Formula; Space group; Case; Method; Volume [Å³ per atom]; measured
Ga1 Ni1 Pd1 Sc1; P63mc; -; DFT-PBEsol; 15.3; -
Cs2Ca2PAs; P4mm; -; DFT-PBEsol; 34.7; -
Ba1 Ge2 Mn2; I4/mmm; (001) in-plane biaxial strain of +2%; DFT-PBEsol; 20.4; -
In2 La1 Ni1 Ru1; P4/nmm; -; DFT-PBEsol; 20.8; -
Hf2 Pt3 Si4; P-3m1; -; AM05; 17.8; -
Co1 I1 Te1; P21/m; -; vdW-DF2; 28.5; -
MoRu5; Cmmm; at 3 GPa; DFT-PBEsol; 13.6; -
C1 Mg1 Ti2; R-3m; -; PET-OMat-S (machine-learned potential); 15.4; -
Mo1 O6 V2; P-31m; -; MACE-MPA-0 (machine-learned potential); 10.9; -
Hf4 Mo1 Si3; I4/mcm; (110) in-plane biaxial strain of +1.6%; DFT-PBEsol; 17.4; -
CsH; Pm-3m; -; PET-OMAD-S (machine-learned potential); 26.0; CsH (Fm-3m): volume 32.40 Å³/atom (diffraction)
C4 Hf1 Si2 W1; P3m1; P3m1 chemical order, 30% hetero-pairs; DFT-PBEsol; 12.3; -